First-principles data

PBEsol run on ordered Cd0.5Zn0.5In2O4 (No. 160), biaxially strained by +1.6% in the (0001) plane finished: lowest optical phonon at the zone centre (negative if imaginary) = 72.57 cm⁻¹
HSE06 run on CaSiTeO6 (No. 149) finished: calculated smallest direct gap = 5.703 eV
PBEsol+SOC run on TiWVC3 (No. 156) finished: density of states within about 0.2 eV of the Fermi level = 0.483 states/eV per atom
HSE06 run on Ir6Cu3Mg2Zn (No. 35) finished: formation energy = -0.07 eV/atom
r2SCAN run on Cd6Te5S (I222) finished: formation energy = -0.50 eV/atom
HISS run on platinum, uniaxial [001] strain of +1% finished: volume = 15.0 Å³/atom; vs measured: unstrained Pt (Fm-3m): volume = 15.08 Å³/atom (diffraction)
HSE06 run on CaTlSbBr2Cl4 (No. 5), uniaxial [001] strain of -1.5% finished: calculated smallest direct gap = 3.900 eV
PBEsol run on Ti4GaSiC2 (P-6m2) finished: phonon-limited resistivity at 300 K = 18.9 μΩ cm